First-principles data

Within TASK, Pt5Al (space group P-62m, hexagonal) is found to have a density of states within about 0.2 eV of the Fermi level of 0.823 states/eV per atom.
Within DFT (PBEsol), SrCaIrRh3 (space group R3m, rhombohedral) is found to have a density of states within about 0.4 eV of the Fermi level of 1.108 states/eV per atom and an energy of mixing from Ca2IrRh3 and Sr2IrRh3 in the R-3m structure of 10.55 meV/atom.
Strontium replacing barium in Ba2TiRuO6 (space group I4/mmm, tetragonal) (1/6 substitution) was studied in DFT (r2SCAN), where its substitution energy equals -0.13 eV.
The (101) surface of Fe2Co4CGe2 (space group I4/mmm) (8.3 Å film) was studied in DFT (r2SCAN), where its density of states within about 0.2 eV of the Fermi level equals 0.763 states/eV per atom, its spin polarisation near the Fermi level equals -30.74 % and its largest spin moment on one atom equals 2.592 μB.
Within DFT (r2SCAN), VCo2Ga (space group Fm-3m, cubic) is found to have a volume of 11.7 Å³/atom. When VCo2Ga (Fm-3m) is measured, the volume is 12.08 Å³/atom (diffraction).
SnZrS2Se2 (space group P-1) was studied in rev-vdW-DF2, where its volume equals 24.5 Å³/atom.
FrK2CrO4 (space group I-42m, tetragonal) was studied in hybrid DFT (HSE06), where its net magnetic moment equals 0.12 μB/atom.
Fe2Ir4GaAl (space group P4/mmm, tetragonal) was studied in DFT (r2SCAN), where its density of states within about 0.4 eV of the Fermi level equals 0.605 states/eV per atom, its spin polarisation near the Fermi level equals -57.78 % and its largest spin moment on one atom equals 3.432 μB.
the (110) Zr2VN2 surface (space group C2/m, monoclinic) (8.2 Å thick film) was studied in hybrid DFT (HSE06), where its calculated band gap equals 0.00 eV.
Sulfur replacing nitrogen (next to 6 Ti) in Ti2V2AlN3 (space group P6_3/mmc, hexagonal) (dopant: S, 5.56%) was studied in DFT (r2SCAN), where its density of states within about 0.4 eV of the Fermi level equals 0.541 states/eV per atom.
Within DFT (r2SCAN), YMnCo4 (space group F-43m, cubic) is found to have a density of states within about 0.4 eV of the Fermi level of 0.844 states/eV per atom, a spin polarisation near the Fermi level of -62.60 % and a largest spin moment on one atom of 3.977 μB.
Within DFT (PBEsol), the (010) La2Mn2CGe2 surface (space group C2/m, monoclinic) (8.2 Å thick film) is found to have a mean distance to the nearest neighbour of 2.204 Å, a distance between the film's outermost nuclei of 6.029 Å and a shortest distance between two atoms of 1.806 Å.
the (100) Ti2Ni2Al surface (space group P4/mbm, tetragonal) (10.1 Å thick film) was studied in MS-B86bl, where its work function equals 3.68 eV.
A (10-11)-oriented film of CoPt4 (~7 Å thick ({733} of the parent cubic lattice), outermost Pt replaced by Ni) was studied in DFT (PBEsol), where its mean distance to the nearest neighbour equals 2.540 Å, its height between the outermost atoms equals 6.030 Å and its distance from a replaced site to the nearest atom of the rest of the film equals 2.420 Å.
Chromium replacing iron in cubic perovskite BaFeO3 (1/7 substitution) was studied in DFT (r2SCAN), where its substitution energy equals -2.55 eV.
the (001) Mg2PdSn2 surface (space group I4_1/amd, tetragonal) (9.8 Å thick film) was studied in mBEEF (remark: doubtful), where its density of states within about 0.2 eV of the Fermi level equals 0.434 states/eV per atom.